DFT results

According to rVV10, monoclinic WCrO6 (space group Pm) (remark: doubtful) has a calculated band gap of 0.99 eV.
According to HSEsol, orthorhombic MgCdZn2O4 (space group Amm2) has a calculated band gap of 2.19 eV.
According to r2SCAN, orthorhombic Rh3Ir (space group Pmm2) has a calculated band gap of 0.00 eV.
According to HSE03, triclinic Zr2HfTiO8 (space group P1) has a calculated band gap of 4.51 eV.
According to PBEsol, a (100) slab of orthorhombic Ru2PAs (space group Pmn21) (9.6 Å thick film) has a calculated band gap of 0.00 eV.
According to HSE06, a (100) slab of tetragonal Al5P2As3 (space group I-4m2) (7.9 Å thick film) has a calculated band gap of 1.90 eV.
According to PBEsol, a (010) film of Ca2SnGe (about 9 Å thick (on the ordered crystal's own axes)) has a calculated band gap of 0.00 eV.
According to PBE, cubic Al4Sb3P (space group P-43m) has a calculated band gap of 0.78 eV.
According to rVV10, trigonal W2Ta2S3Se5 (space group P3m1) has a calculated band gap of 0.00 eV.
At the LDA level, the (001) surface of Ag2CO3 (space group P21/m) (14.8 Å film) shows a calculated band gap of 0.79 eV. Experiment gives Ag2CO3 (P21/m) an optical gap of 2.36 eV (from a Tauc plot for an indirect gap, at an unstated temperature, by diffuse reflectance, on a powder).
According to r2SCAN, PtAs2 (space group Pa-3) has a calculated band gap of 0.35 eV. Measurements on PtAs2 (Pa-3) find a band gap of 0.8 eV (thermal gap).
At the PBE+D3(BJ) level, YTaCl8 (space group P2) shows a calculated band gap of 2.00 eV.
At the HSE06+D3(BJ)-ATM level, monoclinic Sc2AlIn3N6 (space group Cm) shows a calculated band gap of 2.29 eV.
According to GLLB-SC, triclinic HfZrTi2O8 (space group P1) has a calculated band gap of 5.12 eV.
At the SCAN level, Mg4ZnO5 (space group Immm) shows a calculated band gap of 3.75 eV.
According to PBE, orthorhombic Ga3P2As (space group Imm2) has a calculated band gap of 1.04 eV.
According to PBE0, rhombohedral BaSr2Zr2Nb2O12 (space group R3m) has a calculated band gap of 4.29 eV.
At the vdW-DF-C09 level, a (10-10) film of CdO (about 12 Å thick, with Cu for the outermost Cd) shows a calculated band gap of 0.00 eV.
According to r2SCAN, a (10-10) slab of hexagonal PbCdSSe (space group P63mc) (7.1 Å thick film) has a calculated band gap of 1.97 eV.
According to RPBE, hexagonal TaP (space group P-6m2) has a calculated band gap of 0.00 eV. Experiment gives TaP (I41md) a band gap of 0 eV (metallic, no gap).
According to HSE06@PBE, an isolated sheet of triclinic In2GaSe3 (space group P1) (1 ML) has a calculated band gap of 2.45 eV.
According to TPSS, rhombohedral Ta2MoCo9 (space group R3m) has a calculated band gap of 0.00 eV.
According to PBE, a (110) film of CoTi (about 8 Å thick, with Al for the outermost Ti) has a calculated band gap of 0.00 eV.
According to HSE06, an isolated sheet of HfMoSe2Te2 has a calculated band gap of 0.00 eV.